Calculated properties

1. NiAs-type TiS, uniaxial strain ε = -1% along [0001]: DFT (LDA) V/N 13.9 Å^3/atom; vs observed: unstrained TiS (P63/mmc): volume 15.18 Å³/atom (diffraction)
2. trigonal TlGaS₂ (P3m1): r2SCAN+D3(BJ) (remark: doubtful) c 15.85 Å
3. defect chalcopyrite HgAl₂Se₄ (I4̄), ε_biax = +3% in the (110) plane, all other strains zero: DFT-PBEsol softest optical mode frequency at q = 0 (negative if unstable) 47.09 cm^-1
4. zinc-blende GaN, at p = 3 GPa: optB88-vdW calculated direct gap E_g,dir 1.676 eV; vs observed: GaN (zincblende, F-43m) at ambient pressure: band gap 3.3 eV (low temperature)